Q: What does WC give for Pb2Mn2Ca (I4/mmm) (spins ferromagnetic) (remark: doubtful: it includes the strain energy of another functional's geometry)?
A: The formation energy per atom is 0.21 eV/atom.

Experimentally, unstrained InMg (P4/mmm) has a volume of 23.03 Å³/atom (diffraction).
Q: What does revTPSS give for L10 InMg (-2% biaxial strain in the (110) plane)?
A: The V/N is 21.9 A^3/atom.

In experiments on In2O3 (R-3c), the volume is 12.61 Å³/atom (diffraction).
Q: What does PET-OMat-S+D3(BJ) (machine-learned potential) give for corundum-type In2O3 (R-3c)?
A: The V/N is 13.0 A^3/atom.

When InN (P63mc) is measured, the volume is 15.39 Å³/atom (diffraction).
Task: estimate the PBEsol result for InN (P63/mmc).
Answer: V/N 12.9 A^3/atom